First-principles data

formula	space group	functional	atomic volume [Å3/atom]	experiment
Ag5CuSn6 intermetallic	P-3m1, no. 164	MS2	22	-
In6WO12	R-3	GGA-PBEsol	12	volume 12.19 Å³/atom (diffraction)